Calculated properties

When clinopyroxene CaMgSi₂O₆ is calculated with HSE06+D3, the elastic stiffness c33 is 286 GPa, the elastic stiffness c44 is 85.5 GPa and the elastic stiffness c66 is 82.0 GPa.
When BN in F-43m is calculated with PBE0, the compression modulus is 404 GPa. In the lab, it shows a bulk modulus of 369 GPa (cubic).
When vacancy-ordered double perovskite Rb2TeBr6 in Fm-3m is calculated with HSEsol, the lattice constant a is 10.714 Å. Experiment gives it a = 10.713 Å (X-ray diffraction).
We ran DFT-HSE06 on Li2In2GeS6 in Cc (on the r2SCAN structure) and found that its theoretical band-gap energy is 3.13 eV. As measured, it has an optical gap of 3.45 eV (at an unstated temperature).
We ran rVV10 on K₃CdB₅O₁₀ in #14 and found that its theoretical Eg^dir is 3.66 eV.
We ran DFT (LDA) on B1 NaF and found that its zone-centre transverse optical phonon frequency is 276 cm^-1. Experimentally, it has a zone-centre TO phonon of 239 cm⁻¹ (table mostly at 300 K).
When rock-salt LaSe in Fm-3m is calculated with vdW-DF3-opt2, the lattice constant a is 6.061 Å. Experimentally, it has a = 6.066 Å (NaCl type).
We ran DFT (LDA) on sillenite-type Bi₁₂SiO₂₀ and found that its theoretical Eg^dir is 2.67 eV.
We ran vdW-DF3-opt2 on 211 MAX phase Nb₂AlC and found that its atomic volume is 14.5 Å³ per atom.
We ran r2SCAN+D3 on GaCl₃ in #12 and found that its atomic volume is 28.9 Å³ per atom. In experiments on GaCl3 (C2/m), the volume is 29.31 Å³/atom (diffraction).
We ran r2SCANh on shandite Co₃Sn₂S₂ and found that its atomic volume is 16.1 Å³ per atom. As measured, it has a volume of 15.54 Å³/atom (diffraction).
When Hg₇InS₆Cl₅ in #2 is calculated with DFT-PBE, the lattice constant a is 7.680 Å, the unit cell dimension b is 11.095 Å, the unit-cell edge length c is 14.224 Å, the unit-cell parameter α is 110.74 deg, the angle between the a and c axes is 107.26 deg and the unit cell angle ∠(a, b) is 90.77 deg.
We ran DFT-HSE06 on CsYTe₃O₈ in #148 and found that its theoretical Eg^dir is 4.78 eV.
When cubic BaF2 in Fm-3m is calculated with DFT-HSE06, the zone-centre transverse optical phonon frequency is 172 cm^-1. In experiments on BaF2 (Fm-3m), the zone-centre TO phonon is 184 cm⁻¹ (fluorite, F1u mode, infrared).
We ran rev-vdW-DF2 on Zr₂SnC MAX phase and found that its modulus of elasticity in shear (isotropic) is 84.2 GPa, its polycrystalline Young's modulus E is 209 GPa, its isotropic transverse contraction ratio is 0.242, its elastic stiffness c11 is 233 GPa, its elastic stiffness c12 is 67.8 GPa and its elastic stiffness c13 is 93.4 GPa. Experimentally, it has a Young's modulus of 178 GPa (211 MAX phase).
We ran optB88-vdW on CsErZnSe₃ in #63 and found that its formation energy per atom is -1.49 eV per atom.
When TiOCl in #59 is calculated with r2SCAN+D3, Reuss's bound, as under hydrostatic pressure, the compression modulus is 30 GPa. In experiments on it, the bulk modulus is 31 GPa (orthorhombic layered oxyhalide, ambient-pressure phase, 300 K, synchrotron x-ray powder diffraction).
When HoPO4 in I41/amd is calculated with DFT-PBEsol (remark: without LO-TO splitting), the highest phonon wavenumber at q = 0 (without LO–TO splitting) is 1042 cm^-1. Experiment gives HoPO4 (I41/amd) a highest zone-centre phonon of 1055 cm⁻¹ (295 K, micro-Raman).
We ran vdW-DF3-opt2 on B1 PrAs and found that its formation energy per atom is -1.55 eV per atom. In the lab, it shows a formation enthalpy of -73.4 kcal/mol (NaCl structure).
When cubic perovskite KNbO₃ is calculated with PBE0, the atomic volume is 12.6 Å³ per atom. Measurements on KNbO3 (P4mm) find a volume of 12.98 Å³/atom (diffraction).
We ran G0W0@HSE06 on CsYHgSe₃ in #63 (structure relaxed with r2SCAN+rVV10) and found that its theoretical band-gap energy is 3.00 eV. Experimentally, it has a band gap of 2.54 eV (single crystal, (001) face, single-crystal optical absorption).
When KYbW2O8 in C2/c is calculated with PBE+D3 (remark: without LO-TO splitting), the highest phonon wavenumber at q = 0 (without LO–TO splitting) is 907 cm^-1.
We ran r2SCAN0 on FeV₂O₄ in #227 and found that its total magnetic moment per atom is 1.14 Bohr magnetons per atom. As measured, FeV2O4 (Fd-3m) has a saturation moment per atom of 0.151 μB (spinel, 4 K).
When C15 CaAl2 in Fd-3m is calculated with vdW-DF3-opt2, the modulus of elasticity in shear (isotropic) is 42.5 GPa, the polycrystalline Young's modulus E is 103 GPa, the isotropic transverse contraction ratio is 0.211, the elastic stiffness c11 is 117 GPa, the elastic stiffness c12 is 30.2 GPa and the elastic stiffness c13 is 30.2 GPa. Experimentally, it has a Young's modulus of 85.5 GPa (nanoindentation) and a C11 of 97 GPa.